Calculated properties

NdPt<sub>2</sub> (Fd-3m) by LAK -> volume 20.3 Å³ per atom [observed: volume 18.98 Å³/atom (diffraction)]
K<sub>2</sub>ZnSn<sub>2</sub>Se<sub>6</sub> (P4/ncc), geometry: r2SCAN-rVV10 by mTASK -> calculated least direct gap 2.54 eV
spinel Co<sub>3</sub>S<sub>4</sub> by B3LYP -> volume 16.3 Å³ per atom [observed: volume 14.91 Å³/atom (diffraction)]
szomolnokite (FeSO<sub>4</sub>·H<sub>2</sub>O) (C2/c) by r²SCAN+D4 -> volume 9.9 Å³ per atom [observed: volume 10.10 Å³/atom (113 K, diffraction)]
NaCl-type HfC by HSE06+D3 -> elastic constant C33 581 GPa, elastic constant C44 200 GPa, elastic constant C66 200 GPa [observed: C44 180 GPa (B1 NaCl, 298 K)]
Gd<sub>3</sub>Ga<sub>5</sub>O<sub>12</sub> garnet by RPBE -> longitudinal speed of sound 5.92 km/s, transverse speed of sound 3.30 km/s, Debye temperature 470 K [observed: longitudinal speed of sound 6.393 km/s (garnet, single crystal, 298 K, Hill average of single-crystal constants, adiabatic, ultrasonic pulse), transverse speed of sound 3.529 km/s (garnet, single crystal, 298 K, Hill average of single-crystal constants, adiabatic, ultrasonic pulse), Debye temperature 520 K]
rock-salt BaO (Fm-3m), on the r2SCAN structure by HSE06 with spin-orbit coupling -> calculated least direct gap 3.28 eV [observed: smallest direct gap 3.98 eV (NaCl type, single crystal, 2 K, direct gap at X point)]
Ag<sub>7</sub>PbP<sub>3</sub>S<sub>12</sub> (P2<sub>1</sub>/c) by PBEsol -> calculated least direct gap 1.54 eV
antifluorite Mg<sub>2</sub>Ge by revTPSS -> elastic constant C33 114 GPa, elastic constant C44 44.4 GPa, elastic constant C66 44.4 GPa [observed: C44 47 GPa (single crystal, 298 K, adiabatic)]
cubic CaF<sub>2</sub> by HSEsol -> static dielectric constant 7.2 [observed: static permittivity 6.7 (fluorite, at 640 kHz)]
monazite-type SrSeO<sub>4</sub> by MS2 -> lattice constant a 6.868 Å, lattice constant b 7.376 Å, lattice constant c 8.662 Å, cell angle β 126.80 degrees [observed: b = 7.34 Å (single crystal, single-crystal X-ray diffraction, on the paper's own axes)]
Heusler-type Mn<sub>3</sub>Si by HSE06+D3 -> lattice constant a 6.078 Å [observed: a = 5.728 Å (DO3, powder, X-ray diffraction)]